Calculated properties

diamond-cubic Ge (Fd-3m, cubic)
functional: GFN1-xTB (tight binding)
volume per atom: 24.4 Å3/atom
expt.: volume 22.64 Å³/atom (298 K, diffraction)

CuNa2F4 (P2_1/c, monoclinic)
functional: DFT-r2SCAN
volume per atom: 11.9 Å3/atom
expt.: volume 12.26 Å³/atom (diffraction)

FeCo2Ni (P-6m2)
functional: DFT-PBEsol
volume per atom: 10.6 Å3/atom

GeZr2SiO8 (Cmm2, orthorhombic), Cmm2 site ordering, fraction of unlike pairs = 60%
functional: MACE-MPA-0 (machine-learned potential)
volume per atom: 11.0 Å3/atom

Ga2In2Se3Te (P3m1, trigonal), -2.4% isotropic strain within the (0001) plane
functional: r²SCAN+D3(BJ)
volume per atom: 27.6 Å3/atom

ZnCdS2 (P3m1, trigonal), +2% isotropic strain within the (0001) plane
functional: DFT-PBEsol
volume per atom: 22.4 Å3/atom

NiCo4V3Si4 (Pm, monoclinic), -0.8% isotropic strain within the (001) plane
functional: PET-OMat-S (machine-learned potential)
volume per atom: 11.8 Å3/atom

Rb4CuSbBr3 (P-6m2)
functional: PET-OMat-S (machine-learned potential)
volume per atom: 47.6 Å3/atom

Lu2Ge2O5 (P-3m1, trigonal), pressure: 3 GPa
functional: PET-MAD-S 1.6 (machine-learned potential)
volume per atom: 13.5 Å3/atom

Cd4SSeTe2 (R3m), +3% biaxial strain in the (0001) plane
functional: PET-OMat-S+D3(BJ) (machine-learned potential)
volume per atom: 31.7 Å3/atom

Ag2Mo5 (Fmmm, orthorhombic), -0.75% isotropic strain within the (001) plane
functional: EAM (force field)
volume per atom: 16.2 Å3/atom

rutile GeO2 (P4_2/mnm, tetragonal)
functional: DFT-PBE
volume per atom: 9.8 Å3/atom
expt.: volume 9.23 Å³/atom (diffraction)